First-principles data

With r²SCAN, we obtain for ordered Sn0.5Ge0.5 [F-43m, No. 216] an average volume per atom of 28.8 Å³/atom.
With HSE, we obtain for Bi2GeWO8 [P-1, No. 2] a calculated band gap of 3.44 eV.
Calculations on La3Ge2 [R-3, No. 148] with GGA-PBEsol yield a bulk modulus B of 48 GPa.
With r²SCAN, we obtain for MgSeO4·2H2O [R3, No. 146] an average volume per atom of 9.8 Å³/atom.
Calculations on LiGe10MoTe8Se4 [P3m1] with r2SCAN+rVV10 (remark: the magnetic order is undecided) yield a largest local moment of 2.21 Bohr magnetons, a μ_0M_s of 0.06 T and a ferromagnetic stabilization energy relative to the lowest competing magnetic order of -0.6 meV per magnetic atom.
With HSE, we obtain for Bi3Ga5O12 [R3c, No. 161] a calculated band gap of 4.17 eV.
Calculations on Nd2GaAlO6 [P2_1/c, No. 14] with HSE (remark: 4f levels left out) yield a calculated minimum direct band gap of 6.29 eV and a calculated electronic band gap Eg with SOC included of 6.21 eV.
Calculations on the (111) surface of BaCa7Mn15BeP16 [Cm] with r²SCAN yield a surface energy of 0.66 J m-2.
With HSE, we obtain for Cu3PSeS3 [Pmn21] a calculated minimum direct band gap of 1.99 eV.
Calculations on CaF2 [P-62m, No. 189] with HSE yield a calculated band gap of 9.42 eV. In experiments on CaF2 (fluorite, Fm-3m), the band gap is 12.11 eV (298 K).
Calculations on a Si15C13O4(001) slab [I-4m2, No. 119] with band alignment in G0W0 (on r2SCAN's bands) yield a G0W0 ionization potential of 7.49 eV and an E_vac − E_CBM (G0W0, most stable face) of 4.48 eV.
With r²SCAN, we obtain for Hf3Sn2C2 [P-3m1, No. 164] a total magnetic moment per atom of 0.00 μB per atom.
With r²SCAN, we obtain for YIrSe3 [Pnma] an average volume per atom of 21.0 Å³/atom.
With rev-vdW-DF2, we obtain for CsIrAs2Se6 [C2/m, No. 12] an average volume per atom of 31.8 Å³/atom.
With r²SCAN, we obtain for Sm4IrGa12 [Im-3m, No. 229] a bulk modulus B of 89 GPa.
Calculations on SrMg2N2 [P-3m1, No. 164] with G0W0@r2SCAN yield a calculated G0W0 band gap of 3.41 eV.
With HSE, we obtain for orthorhombic perovskite LaGaO3 a calculated band gap of 5.48 eV. Experimentally, it has a band gap of 4.4 eV.
Calculations on BeSiAs2 [Pca21] with HSE yield a total magnetic moment per atom of 0.00 μB per atom.
Calculations on the (0001) surface of Pt2Nb7N6 [R3m] (slab: large) with r²SCAN yield a F adsorption energy (r2SCAN) of -0.18 eV.
Calculations on LaYSiPoO4 [Pbcm] with r²SCAN yield a theoretical density of 6.85 g/cm3 and a cohesive energy of the solid of 6.40 eV per atom.
With r²SCAN, we obtain for NiAu2Sn6 [P-3m1, No. 164] a total magnetic moment per atom of 0.00 μB per atom.
Calculations on Ge3Sb4O12 [I-43d, No. 220] with r²SCAN yield a modulus of elasticity in shear of 37 GPa and an elastic modulus of 84 GPa.
Calculations on a Li-for-Zn substitution (LiZn) in ZnUO4 [Imma, No. 74] with the study of a defect (r2SCAN, against HSE06's band edges) yield a defect formation energy E_f (EF at midgap, most favorable chemical potentials) of 0.64 eV.
With r²SCAN, we obtain for Zn3BeAl8O16 [P-4m2, No. 115] a theoretical density of 4.41 g/cm3, a formation energy with respect to competing phases of 24 meV per atom and a cohesive energy of the solid of 5.90 eV per atom.